Calculated properties

- SiGeO$_4$ (I4$_1$md): HSE06@PBE calculated E$_g$^dir 5.014 eV
- Na$_2$AuP (Cmcm): PBE maximum distance from P to its first-shell neighbors 2.408 Å
- fcc elemental ruthenium: PBEsol DOS near E$_F$ (about ±0.2 eV) 1.057 states/eV per atom, mean Fermi velocity ⟨v$_F$⟩ 6.914 10⁵ m/s, Hill shear modulus 203.4 GPa, polycrystalline Young's modulus (Hill) 507.7 GPa, elastic stiffness coefficient c$_{11}$ 517.3 GPa, elastic stiffness coefficient c$_{12}$ 245.6 GPa; vs experiment: Ru (P63/mmc): shear modulus = 170 GPa (296 K), Young's modulus = 411.88 GPa
- NiAs-type titanium monosulphide, +2.25% biaxial strain in the (0001) plane: LDA a 3.255 Å, length of lattice vector c 6.247 Å, crystallographic density D$_x$ 4.632 g cm⁻³, mean nearest-neighbour (NN) spacing 2.443 Å, min. Ti–1NN distance 2.443 Å, maximum distance from Ti to its first-shell neighbors 2.443 Å; vs experiment: unstrained TiS (P63/mmc): a = 3.299, c = 6.38 Å (diffraction), density = 4.57 g/cm³ (x-ray)